Calculated properties

Within PET-MAD-S 1.6 (machine-learned potential), HfO4Sn (space group P-4m2) (at 12 gigapascals) is found to have a volume of 10.7 A^3/atom.
Si4V (space group Im-3m) was studied in r2SCAN, where its volume equals 15.8 A^3/atom.
Within rVV10, Nb2PdS6 (space group C2/m) is found to have a volume of 20.0 A^3/atom.
When FeH2O2 (Cmcm) is measured, the volume is 7.45 Å³/atom (diffraction). brucite-type FeH2O2 was studied in rev-vdW-DF2, where its volume equals 8.0 A^3/atom.
Within SevenNet-0 (machine-learned potential), OPRuY (space group P4/nmm) ((001) in-plane biaxial strain of +0.5%) is found to have a volume of 15.8 A^3/atom.
Within Stillinger-Weber (force field), Hg2Cd3Te5 (space group R3m) (-1% biaxial strain in the (11-20) plane) is found to have a volume of 33.5 A^3/atom.
Within PET-OMat-S (machine-learned potential), Ge2Nb2Ti (space group P4/mbm) is found to have a volume of 16.7 A^3/atom.
GeN4SiZr (space group Imma) ((001) in-plane biaxial strain of +0.5%) was studied in MACE-MPA-0 (machine-learned potential), where its volume equals 11.1 A^3/atom.